| Crystal | Symmetry | System | expt. | Method | Remark | Result |
|---|---|---|---|---|---|---|
| orthorhombic hafnium titanium carbide HfTiC₂ | Cmmm | - | - | PBE | - | calculated band gap 0.00 eV |
| orthorhombic manganese gallium boride Mn₂GaB₂ | Cmmm | - | - | LDA | - | density of states within about 0.2 eV of the Fermi level 0.748 states/eV per atom; largest spin moment on one atom 0.000 μB |
| PbCu2O2 | I41/amd | - | PbCu2O2 (C2/c): volume = 15.08 Å³/atom (diffraction) | PBE | - | volume 15.6 Å³ per atom |
| monoclinic tungsten diphosphide | - | uniaxial ε_[001] = +3%, ε⊥ = 0 | - | optB88-vdW | - | density of states within about 0.2 eV of the Fermi level 0.254 states/eV per atom |
| orthorhombic intermetallic CaTaCo₅Ni₅ | Cmm2 | - | - | SCAN | doubtful: it includes the strain energy of another functional's geometry | energy of formation 0.11 eV per atom |
| trigonal Ga₂AlP₂As | P3m1 | - | - | PBE | - | calculated smallest direct gap 1.153 eV |
| tetragonal Mg₂NiSi₂O₇ | P4̄2₁m | - | - | PBE+U | - | energy of formation -2.70 eV per atom |
| HfNbTi2Si4 | Pmmm | at 10 GPa | - | r2SCAN | - | lattice constant a 3.581 Å; lattice constant b 4.328 Å; lattice constant c 7.509 Å; density 6.842 g/cm³; mean distance to the nearest neighbour 2.567 Å; shortest distance from Si to its first shell of neighbours 2.533 Å |
| zinc-blende aluminium phosphide | F4̄3m | - | - | SevenNet-0 (machine-learned potential) | - | shear modulus (Hill average) 30.68 GPa; Young's modulus (Hill average) 82.26 GPa; elastic constant C11 114.2 GPa; elastic constant C12 71.95 GPa; elastic constant C44 39.36 GPa; Poisson's ratio (Hill average) 0.341 |
| hexagonal Mg₄PBr₅ | P6̄2m | - | - | PBE | - | density 3.010 g/cm³; mean distance to the nearest neighbour 2.580 Å; lattice constant a 7.844 Å; lattice constant c 5.463 Å; mean distance from the Br site to its 3 nearest neighbours 2.699 Å |
| tetragonal hafnium tantalum niobium nitride HfTa₂Nb₂N₅ | I4/mmm | - | - | PBEsol | - | lattice constant a 3.098 Å; lattice constant c 22.31 Å; density 12.35 g/cm³; mean distance to the nearest neighbour 2.183 Å |
| trigonal Sr₂H₃I | P3̄m1 | +2% axial strain in the [11̄00] direction | - | LDA | doubtful | mean electron mass 0.52 electron masses |